First-principles data

Experimentally, LaMg3 (Fm-3m) has a volume of 26.16 Å³/atom (diffraction). Calculations on LaMg3 (P63/mmc) with DFT-PBEsol yield a volume per atom of 27 A^3/atom.
With DFT-r2SCAN, we obtain for MgO2Pb (Pnma) (at 8 GPa) a volume per atom of 13 A^3/atom.
With DFT-r2SCAN, we obtain for GaIr7 (Fm-3m) a volume per atom of 14 A^3/atom.
As measured, unstrained W (Pm-3n) has a volume of 16.42 Å³/atom (diffraction). Calculations on W (tungsten) (Pm-3n) (-0.75% biaxial strain in the (001) plane) with DFT-HSE06 yield a volume per atom of 16 A^3/atom.
In the lab, GeO2 (P42/mnm) shows a volume of 9.22 Å³/atom (diffraction). Calculations on alpha-PbO2-type germania with r2SCAN+D3(BJ) yield a volume per atom of 9 A^3/atom.
Calculations on Al2LaSi2 (P-3m1) (+3% biaxial strain in the (0001) plane) with PBEsol+D3 yield a volume per atom of 22 A^3/atom.
Calculations on N4Ru2TiZr (Pmmm) with DFT-PBEsol yield a volume per atom of 10 A^3/atom.
Calculations on W2STe3 (Cm) with rVV10 (remark: doubtful: it relaxed to a cell whose proportions differ from the given one's by over 8%) yield a volume per atom of 24 A^3/atom.
Calculations on GeHfNi6 (P-6m2) with SCAN+rVV10 yield a volume per atom of 12 A^3/atom.
With DFT-r2SCAN, we obtain for ordered MgS0.8Se0.2 (R3m) a volume per atom of 23 A^3/atom.
Measurements on unstrained BaO2 (I4/mmm) find a volume of 16.52 Å³/atom (diffraction). With GAM, we obtain for tetragonal barium peroxide (-3% uniaxial strain along [100]) a volume per atom of 17 A^3/atom.
With PBEsol+D3(BJ)+U, we obtain for As2EuMg2 (P-3m1) (-0.5% biaxial strain in the (0001) plane) a volume per atom of 23 A^3/atom.
With DFT-HSE06, we obtain for Ca6Ni3Pd2Rh (Immm) a volume per atom of 21 A^3/atom.
Calculations on AlAs3B2GaP (Pm) with DFT-PBEsol yield a volume per atom of 17 A^3/atom.
Calculations on Cu2HgSiS2Se2 (Fmm2) with DFT-HSE06 yield a volume per atom of 21 A^3/atom.
In the lab, ZnAl2O4 (Fd-3m) shows a volume of 9.46 Å³/atom (diffraction). With DFT-r2SCAN, we obtain for gahnite (zinc aluminate) a volume per atom of 9 A^3/atom.
Calculations on CaClO2Sb (P21/m) with PBEsol+D3(BJ) yield a volume per atom of 18 A^3/atom.
With HISS, we obtain for LaPd4Zn (Cmmm) a volume per atom of 18 A^3/atom.
Calculations on CSi7 (Pmm2) (+1.2% uniaxial strain along [010]) with DFT-PBEsol yield a volume per atom of 17 A^3/atom.
Calculations on AsNiSb (Pmn21) with HSE12 yield a volume per atom of 18 A^3/atom.
Calculations on C3Si2Ti (Imm2) with DFT-PBEsol yield a volume per atom of 11 A^3/atom.
With HSE12, we obtain for PtCuAl (P-3m1) a volume per atom of 14 A^3/atom.
Calculations on Nb6W (C2/m) with N12 yield a volume per atom of 17 A^3/atom.
With r2SCAN+rVV10, we obtain for GeO3Ti (P21/m) a volume per atom of 13 A^3/atom.
Calculations on In2AlGaP2Sb2 (Pm) with DFT (LDA) yield a volume per atom of 26 A^3/atom.
With DFT-PBEsol, we obtain for Mg2S3SeZn2 (Pm) (+0.8% uniaxial strain along [010]) a volume per atom of 22 A^3/atom.
With r2SCAN+rVV10, we obtain for O3SnTi (P21/m) a volume per atom of 14 A^3/atom.
With DFT-PBEsol, we obtain for SrCa3N2F2 (R-3m) a volume per atom of 16 A^3/atom.
With mBEEF, we obtain for Cu3RhTi4 (P4mm) a volume per atom of 14 A^3/atom.
With rVV10, we obtain for SSeTe2Zr2 (R3m) a volume per atom of 28 A^3/atom.
Experiment gives Se (P3121) a volume of 27.10 Å³/atom (diffraction). Calculations on trigonal Se (P3121) with PET-OMat-S+D3(BJ) (machine-learned potential) yield a volume per atom of 25 A^3/atom.
With DFT-r2SCAN, we obtain for Bi2O2Te (bismuth oxytelluride) (I4/mmm) a volume per atom of 20 A^3/atom.